{"formula": "A15 PdV3", "sg": "Pm-3n", "expt.": "volume 13.96 Å³/atom (diffraction)", "xc": "r²SCAN", "V/N [Å3/atom]": 13.7}
{"formula": "Ge3Pb3C2", "sg": "Pmm2", "xc": "r²SCAN+SOC", "V/N [Å3/atom]": 21.7}
{"formula": "Y2BaO2", "sg": "I4/mmm", "xc": "r²SCAN-L", "V/N [Å3/atom]": 28.7}
{"formula": "SnCu2BeTe4", "sg": "I-4", "case": "ε_[100] = -0.8%, uniaxial", "xc": "PBEsol", "V/N [Å3/atom]": 26.3}
{"formula": "Sc2N", "sg": "I41/amd", "xc": "r²SCAN", "V/N [Å3/atom]": 16.0}
{"formula": "MnV2", "sg": "I4/mmm", "case": "-0.5% (110) biaxial strain", "xc": "MS-B86bl", "V/N [Å3/atom]": 12.1}
{"formula": "SrCa3N4H2", "sg": "P1", "xc": "PET-OMat-S (machine-learned potential)", "V/N [Å3/atom]": 15.8}
{"formula": "Al2In3P3As2", "sg": "Imm2", "case": "+2% (001) biaxial strain", "xc": "WC", "V/N [Å3/atom]": 25.2}
{"formula": "SnAuLa", "sg": "P63mc", "case": "-2% (0001) biaxial strain", "xc": "vdW-DF", "V/N [Å3/atom]": 27.7}
{"formula": "Al3AgNi2", "sg": "P4/mmm", "xc": "PET-OMat-S (machine-learned potential)", "V/N [Å3/atom]": 13.5}
{"formula": "w-BN", "expt.": "BN (F-43m): volume 5.91 Å³/atom (diffraction)", "xc": "MACE-MPA-0+D3(BJ) (machine-learned potential)", "V/N [Å3/atom]": 5.8}
{"formula": "In5CuY", "sg": "P4/mmm", "xc": "SevenNet-l3i5 (machine-learned potential)", "V/N [Å3/atom]": 23.9}
{"formula": "Co3Fe2Mn", "sg": "P4/mmm", "case": "-2.4% (110) biaxial strain", "xc": "HSE06", "V/N [Å3/atom]": 11.5}
{"formula": "NbZrN", "sg": "P4/nmm", "xc": "HSE06", "V/N [Å3/atom]": 14.7}
{"formula": "ZnIn2GeN4", "sg": "I-42m", "xc": "SOGGA", "V/N [Å3/atom]": 13.2}
{"formula": "SnGe4C", "sg": "I-4m2", "case": "+1.5% biaxial strain in the (001) plane", "xc": "r²SCAN", "V/N [Å3/atom]": 21.0}